DFT results

crystal	space group	case	method	remark	result	measured
VTaCN	P3m1	-	RPBE	doubtful: it includes the strain energy of another functional's geometry	E<sub>f</sub> -0.51 eV/atom	-
RuNi	P4/mmm	-	PBEsol	-	near-Fermi-level density of states (DOS, window half-width ≈ 0.2 eV) 1.353 states/eV per atom; avg. Fermi velocity v<sub>F</sub> 3.715 10⁵ m/s	-
ordered In<sub>0.5</sub>Ga<sub>0.5</sub>S	R3m	-	HSE06@PBE	-	computed smallest valence-to-conduction band gap at the same k-point 1.710 eV	-
RuWO<sub>5</sub>	P4/mmm	-	PBEsol	-	crystal density 5.075 g/cm^3; mean nearest-neighbour distance 1.845 Å; a 5.211 Å; lattice constant c 8.794 Å	-
MgCd<sub>2</sub>CoO<sub>4</sub>	P3m1	-	r2SCAN	not the ground state	E<sub>f</sub> -1.53 eV/atom	-
Sn<sub>2</sub>Al<sub>5</sub>	I4/mmm	-	PBE	-	computed electronic band gap 0.00 eV	-
Na<sub>3</sub>SbS<sub>3</sub>	R3c	at 6 GPa	PBEsol	-	volumetric change -14.46 %	-
MoRu	P-6m2	+1.6% biaxial strain in the (0001) plane	PBEsol	-	a 2.783 Å; lattice constant c 4.356 Å; crystal density 11.19 g/cm^3; mean nearest-neighbour distance 2.707 Å; minimum first-shell coordination distance d<sub>min</sub> of Mo 2.707 Å; longest Mo–X distance (X = first-shell neighbor) 2.783 Å	-
Ag<sub>2</sub>AlGaS<sub>4</sub>	I-4	-	LDA	-	E<sub>f</sub> -0.75 eV/atom	-
MnTa2W2Cr	C2/m	-	PBEsol	-	average distance from the Mn site to its 6 nearest neighbors 2.511 Å	-
calcite-type GaBO3	R-3c	+2% biaxial strain in the (10-10) plane	r2SCAN	doubtful	hole conductivity effective mass (directional harmonic mean) 1.673 m_0	-
CuGaCl<sub>4</sub>	C2/m	-	PBE	-	computed electronic band gap 0.71 eV	-
B<sub>3</sub>N<sub>2</sub>P	Cm	-	TPSS	-	computed smallest valence-to-conduction band gap at the same k-point 1.640 eV	-
TaTi<sub>3</sub>Si<sub>4</sub>	Pmmm	-	SCAN	doubtful: it includes the strain energy of another functional's geometry	E<sub>f</sub> -0.45 eV/atom	-
In	Im-3m	-	PBE	-	near-Fermi-level density of states (DOS, window half-width ≈ 0.2 eV) 0.484 states/eV per atom; avg. Fermi velocity v<sub>F</sub> 14.20 10⁵ m/s; c<sub>11</sub> 33.32 GPa; c<sub>12</sub> 33.87 GPa; c<sub>44</sub> 9.34 GPa	-
NaAgCl2	P-3m1	-2.25% biaxial strain in the (0001) plane, other dimensions held	HSE06@PBE	-	computed smallest valence-to-conduction band gap at the same k-point 3.151 eV	-
ordered In<sub>0.5</sub>Ga<sub>1.5</sub>O<sub>3</sub>	Cm	biaxially strained by +3.6% in the (100) plane	vdW-DF-C09	-	electron band mass 0.17 m_0	-
ordered Hg<sub>0.5</sub>Zn<sub>0.5</sub>S	P3m1	-	PBEsol	without LO-TO splitting	highest optical phonon frequency at Γ 326 cm⁻¹	-
cubic SrTiO<sub>3</sub>	Pm-3m	-	PBE	-	average volume per atom 12.3 Å3/atom	volume = 11.91 Å³/atom (diffraction)
Al2PAs	R3m	+1.5% uniaxial strain along [11-20], other dimensions held	GFN1-xTB (tight binding)	-	lowest zone-center optical phonon frequency (negative if imaginary) 67.77 cm⁻¹	-
TiGeO<sub>4</sub>	Cmmm	biaxially strained by +0.5% in the (010) plane	GW (G0W0@PBE)	-	computed electronic band gap 2.83 eV	-
Pb<sub>2</sub>SnS<sub>2</sub>Te	Immm	-	LDA	-	average volume per atom 26.4 Å3/atom	-
Mg2Zn2SSe3	P3m1	-0.5% biaxial strain in the (0001) plane	PBEsol	-	low-frequency dielectric constant 8.4	-
Sb<sub>2</sub>Se<sub>3</sub>	Pnma	-	LDA	doubtful: the k-points may have missed a band edge, or a crossing of bands	electron band mass 0.49 m_0	electron mass = 2.2 m_e
Fe<sub>7</sub>PtPd<sub>6</sub>	P4/mmm	-	PBEsol	-	a 2.677 Å; lattice constant c 25.91 Å; crystal density 10.95 g/cm^3; mean nearest-neighbour distance 2.646 Å	-
YScInN<sub>3</sub>	P3m1	-	SevenNet-l3i5 (machine-learned potential)	without LO-TO splitting	highest optical phonon frequency at Γ 591 cm⁻¹	-
MgZn<sub>7</sub>S<sub>6</sub>Se<sub>2</sub>	P3m1	+3% (0001) biaxial strain, out-of-plane dimension fixed	r2SCAN	-	electron band mass 0.18 m_0	-
SnSi<sub>6</sub>C<sub>7</sub>	R3m	-	MACE-MPA-0 (machine-learned potential)	-	average volume per atom 11.3 Å3/atom	-
wurtzite GaP	P63mc	-	PBE	-	lowest zone-center optical phonon frequency (negative if imaginary) 74.65 cm⁻¹	-
paraguanajuatite (Bi<sub>2</sub>Se<sub>3</sub>)	-	-	PBE+D3(BJ)	-	average volume per atom 28.2 Å3/atom	volume = 28.38 Å³/atom (diffraction)
GeSc<sub>2</sub>SeTe<sub>3</sub>	Imm2	uniaxial [001] strain of +1.5%	MACE-MPA-0 (machine-learned potential)	-	energy relative to the unstrained structure 0.817 meV atom⁻¹; uniaxial stress (tension positive) 0.599 GPa	-
ZrTe<sub>2</sub>	P-3m1	-	r2SCAN	-	computed electronic band gap 0.00 eV	-